Within PBE, Sr2CuO3 [No. 71] is found to have a volume of 15.0 Å³/atom. In experiments on it, the volume is 14.54 Å³/atom (diffraction).
Within BLYP, HfZrVO6 [P3m1] is found to have a magnetic moment of 0.11 μB/atom.
Within PBE, Ba2SrZr3O9 [No. 65] is found to have a volume of 14.9 Å³/atom.
KLaVO4 [No. 57] was studied in PBE+U, where its volume equals 14.4 Å³/atom.
Within mBJ, sarcopside-type Ni3P2O8 [P21/c] is found to have a largest spin moment on one atom of 1.835 μB.
Ta5MoC6 [No. 12] was studied in PET-OMat-S (machine-learned potential), where its formation energy equals -0.52 eV/atom.
B2CO [No. 156] was studied in LAK, where its calculated band gap equals 2.14 eV.
Within LDA, MgSiAs2 [No. 122] (constrained to the MgSiP2 lattice) is found to have a calculated band gap of 0.75 eV. When unstrained MgSiAs2 (I-42d) is measured, the band gap is 1.83 eV.
Within PBEsol, MnCo3 [No. 123] is found to have a volume of 11.0 Å³/atom.
Within SCAN, NbMoS2Se2 [P3m1] is found to have a density of states at the Fermi level of 0.476 states/eV per atom.
An atomically thin sheet of WMoTe4 (in-plane ε_xx = ε_yy = +2.4%) was studied in HSE06@PBE, where its electron affinity equals 3.66 eV.
double perovskite Cs2AgInF6 [No. 225] (uniaxially strained by +3% along [001]) was studied in GLLB-SC, where its electron effective mass equals 0.50 m_e.
Within HSE06@PBE, GeSi4C5 [No. 82] (constrained to the SnSi4C5 lattice) is found to have a calculated band gap of 2.39 eV.
Within PBEsol, YScN2 [No. 123] is found to have a formation energy of -1.91 eV/atom.
Within PBEsol, Ag3CuNi2Sn2 [P-4m2] (+0.8% biaxial strain in the (001) plane) is found to have a lattice constant a of 4.210 Å, a lattice constant c of 6.963 Å, a density of 9.983 g/cm³, a mean distance to the nearest neighbour of 2.704 Å, a shortest distance from Sn to its first shell of neighbours of 2.677 Å and a longest distance from Sn to its first shell of neighbours of 3.316 Å.
Zr3Si3N8 [No. 159] was studied in PBE, where its calculated band gap equals 1.99 eV.
Within AM05, Pb2SnTe4 [No. 40] (remark: doubtful) is found to have a hole mass (harmonic mean over directions) of 0.312 m_e.
Within PBE, Hf2CO2 [No. 119] (under 3 GPa pressure) is found to have a calculated band gap of 0.56 eV.
Li2MnCoAs2 [P-4m2] (+2.4% biaxial strain in the (001) plane) was studied in MACE-MPA-0 (machine-learned potential), where its volume equals 15.5 Å³/atom.
body-centered tetragonal Sn [No. 139] was studied in PBEsol, where its density of states within about 0.2 eV of the Fermi level equals 0.536 states/eV per atom, its mean Fermi velocity equals 15.22 10⁵ m/s, its shear modulus (Hill average) equals 13.11 GPa, its Young's modulus (Hill average) equals 36.49 GPa, its elastic constant C11 equals 62.03 GPa and its elastic constant C12 equals 49.44 GPa. When Sn (I41/amd) is measured, the shear modulus is 18 GPa. When Sn (body-centred tetragonal, I41/amd) is measured, the Young's modulus is 55 GPa.
cubic Laves phase ScAl2 ((001) in-plane biaxial strain of +4.5%, no out-of-plane cell relaxation) was studied in WC (remark: without LO-TO splitting), where its highest zone-center phonon equals 420 cm-1.
WS2 [No. 194] ((0001) in-plane biaxial strain of +3%, no out-of-plane cell relaxation) was studied in GFN1-xTB (tight binding), where its calculated smallest direct gap equals 1.701 eV. In experiments on unstrained WS2 (P63/mmc), the smallest direct gap is 1.98 eV (300 K, A exciton transition energy, exciton binding not added).
TiMoCoPt [No. 216] was studied in EAM (force field) (remark: not the ground state), where its shear modulus (Hill average) equals 40.62 GPa, its Young's modulus (Hill average) equals 112.7 GPa, its elastic constant C11 equals 187.4 GPa, its elastic constant C12 equals 156.9 GPa, its elastic constant C44 equals 76.46 GPa and its Poisson's ratio (Hill average) equals 0.388.
Within revTPSS, MnP-type NiSi [No. 62] (under 1.5 GPa pressure) is found to have a density of states within about 0.2 eV of the Fermi level of 0.251 states/eV per atom.